monoclinic BaPbCdO2Br2 (#8) was studied in SevenNet-l3i5 (machine-learned potential), where its mean atomic volume equals 26.1 A^3/atom.
Within PBEsol, Al2PSb (Pmc21) (+0.5% biaxial strain in the (001) plane) is found to have a mean atomic volume of 24.7 A^3/atom.
FeCoPt2 (P4/mmm) was studied in HSE06, where its net spin moment equals 1.62 μB/atom.
Within HSE06, orthorhombic Zr2Ni2Sn intermetallic (#65) is found to have a mean atomic volume of 17.4 A^3/atom. Measurements on Zr2Ni2Sn (P4/mbm) find a volume of 17.05 Å³/atom (diffraction).
cubic MgTiF6 (magnesium fluorotitanate) (#225) was studied in TM (remark: doubtful), where its orientationally averaged effective hole mass (harmonic average) equals 3.038 m_0.
tetragonal InAl4PSb4 (#82) was studied in MS2 (remark: doubtful: it includes the strain energy of another functional's geometry), where its ΔEf equals -0.29 eV atom⁻¹.
Within HSE06, MgBe2ZnS4 (P-42m) (-1% biaxial strain in the (001) plane) is found to have a cell length a of 5.089 Å, a lattice parameter c of 5.375 Å, a ρ of 2.815 g/cm³, a mean NN distance of 2.195 Å, a shortest bond length from Zn to its first coordination sphere of 2.338 Å and a longest Zn bond length in the first coordination shell of 2.338 Å.
CH2N4 (P1) was studied in HSE06+D3(BJ) (remark: without LO-TO splitting), where its highest phonon wavenumber at q = 0 (without LO–TO splitting) equals 3306 cm-1.
BaScSn (P4/nmm) was studied in HISS, where its calculated electronic band gap equals 0.00 eV.
Within LDA, tetragonal mercury silver indium selenide (Hg2AgInSe4) (#121) is found to have a mean atomic volume of 27.3 A^3/atom.
Within vdW-DF, monoclinic mercury platinum chloride (HgPtCl6) (#12) is found to have a bulk modulus of 21 GPa.
Within PET-OMat-S (machine-learned potential), tetragonal Ti2GaSn intermetallic (#119) (remark: without LO-TO splitting) is found to have a highest phonon wavenumber at q = 0 (without LO–TO splitting) of 272 cm-1.
trigonal cobalt bismuth oxide (CoBi2O6) (#162) (uniaxial [0001] strain of +2.4%, laterally clamped) was studied in r2SCAN, where its energy relative to the unstrained structure equals 3.073 meV atom⁻¹.
Within HSE06, CrNi2 (P63/mmc) (on the lattice of CrRh2) is found to have a DOS near EF (about ±0.2 eV) of 0.447 states/eV per atom, an electron spin polarization in an energy window around EF of -22.50 % and a largest atomic spin magnetic moment of 3.538 μ_B.
tetragonal TaTiNbAu intermetallic (#99) was studied in HSE06, where its mean atomic volume equals 17.4 A^3/atom.
Within AM05, Pt6AuMn (Fm-3m) (remark: not the ground state) is found to have a net spin moment of 0.62 μB/atom.
Within PBEsol, rhombohedral Ga3AlPAs3 (#160) (+2.4% biaxial (11-20) strain at constant perpendicular cell length) is found to have a lowest zone-centre optic mode frequency (negative when imaginary) of 50.53 cm-1.
MgY3GaSi (I4/mmm) was studied in PBEsol, where its longitudinal acoustic velocity (polycrystalline average) equals 4.415 km s⁻¹, its speed of sound (shear waves, polycrystal) equals 2.212 km s⁻¹ and its Debye characteristic temperature from elastic data equals 260.2 K.
cubic Ba2FeTaO6 (barium iron tantalate) (#225) was studied in HSE06 (remark: not the ground state), where its mean atomic volume equals 13.3 A^3/atom.
Within HSE06, cubic Ti6AgIn intermetallic (#200) is found to have a mean atomic volume of 17.3 A^3/atom.
Within r2SCAN, Ti2SSeTe2 (P3m1) is found to have a DOS near EF (about ±0.2 eV) of 0.600 states/eV per atom.
orthorhombic Hf3Ru intermetallic (#71) was studied in r2SCAN, where its lowest zone-centre optic mode frequency (negative when imaginary) equals 86.49 cm-1.
Within r2SCAN, orthorhombic LaScO3 (lanthanum scandium oxide) (#74) is found to have a lowest zone-centre optic mode frequency (negative when imaginary) of 79.02 cm-1.
Within PBEsol, cubic Rb2ZrF6 (rubidium hexafluorozirconate) (#225) (remark: without LO-TO splitting) is found to have a highest phonon wavenumber at q = 0 (without LO–TO splitting) of 577 cm-1.